Simulation summary

Q: What does r2SCAN+rVV10 give for Li2TcI6 (space group C2/m)?
A: The atomic volume is 31.7 Å3/atom.

Q: What does r2SCAN+rVV10 give for Na2CaZn3As4 (space group P21/m)?
A: The atomic volume is 20.2 Å3/atom.

Q: What does r²SCAN give for TlMnRhSe3 (space group R3m)?
A: The atomic volume is 23.6 Å3/atom.

Task: estimate the r²SCAN result for Ba2Ir2CdIn3 (space group Cm).
Answer: formation enthalpy -0.44 eV atom⁻¹

Task: estimate the r2SCAN+U result for ZnAlCrO4 (space group Imma).
Answer: calculated electronic band gap 3.52 eV

Task: estimate the PBE result for HfIr2Zn (space group Fm-3m).
Answer: total magnetic moment per atom 0.00 μB per atom

Task: estimate the r²SCAN result for EuAlTeO6 (space group P312) (remark: the magnetic order is undecided).
Answer: maximum local moment m_max 5.97 μ_B, magnetization 0.63 T and ferromagnetic stabilization energy relative to the lowest competing magnetic order 1 meV per magnetic atom

Task: estimate the PBE result for CaO·H2O (space group Pnma).
Answer: energy relative to competing phases 147 meV per atom

Task: estimate the PBE result for SnSe2 (space group Pnnm).
Answer: atomic volume 27.5 Å3/atom
In the lab, SnSe2 (P-3m1) shows a volume of 25.74 Å³/atom (diffraction).

Task: estimate the r²SCAN result for MgZrS2 (space group P63/mmc) (no spin).
Answer: formation enthalpy -1.69 eV atom⁻¹

Q: What does r²SCAN give for ordered FeCr2Te0.5S3.5 (space group R3m)?
A: The density is 4.32 g/cm^3 and the cohesive energy is 4.13 eV atom⁻¹.

Q: What does r²SCAN give for Tl2Cd2Te3 (space group C2/m)?
A: The total magnetic moment per atom is 0.00 μB per atom.

Task: estimate the r2SCAN+U result for Mn3CrO8 (space group C2/m).
Answer: atomic volume 9.3 Å3/atom

Task: estimate the r²SCAN result for YZnSi (space group I-4m2) (no spin).
Answer: rigidity modulus 66 GPa and Young's modulus 160 GPa

Q: What does r2SCAN+rVV10 give for SrLuCuS3 (space group Cmcm)?
A: The calculated direct band gap is 1.70 eV.

Q: What does r²SCAN give for K4SeS2 (space group R-3m)?
A: The formation enthalpy is -1.14 eV atom⁻¹.

Q: What does r²SCAN give for Mg2ZnBeS4 (space group I-4)?
A: The calculated electronic band gap is 3.84 eV.

Q: What does HSE06 give for TlTaB2O6 (space group Cc)?
A: The calculated direct band gap is 5.20 eV.

Q: What does r²SCAN give for Ac12Ni2Sn3 (space group I4/mmm)?
A: The total magnetic moment per atom is 0.00 μB per atom.

Task: estimate the HSEsol result for RbCuZnS2 (space group I-4m2).
Answer: total magnetic moment per atom 0.00 μB per atom

Task: estimate the PBEsol result for Zr4Fe6Ge7 (space group Im-3m).
Answer: calculated electronic band gap 0.00 eV

Task: estimate the r²SCAN result for Y2NiPt (space group Amm2).
Answer: total magnetic moment per atom 0.00 μB per atom

Q: What does HSE06 give for PbHgF3 (space group C2/m)?
A: The total magnetic moment per atom is 0.00 μB per atom.

Q: What does r2SCAN+U give for CrNbO4 (space group Cmcm)?
A: The atomic volume is 10.8 Å3/atom.